Crystal, Space group, Case, expt., Functional, Result
MoF3, R-3c, -, volume = 14.10 Å³/atom (diffraction), r2SCAN+U, volume 14 Å³ per atom
Ba₂Rb₂O₃ (0001), R3̄m, -, -, r2SCAN, surface energy 0.0 J/m²
TeSe2, C2, -, -, r2SCAN+rVV10, volume 29 Å³ per atom
AlKRb₂O₃ (201), Cmme, -, -, r2SCAN, surface energy 0.5 J/m²
Ti5In4Al, P4/mmm, (111) surface, -, r2SCAN, work function 4.0 eV
Cr₃Mg₂O₈, P6₃mc, -, -, HSE06, computed band gap 2.1 eV
β-C₃N₄, -, -, -, HSE06, computed least direct gap 5.10 eV
Sr₂OCN₂, Pnma, -, -, diffusion Monte Carlo on cohesion (with LDA's fixed nodes), cohesive energy by diffusion Monte Carlo 5.42 eV per atom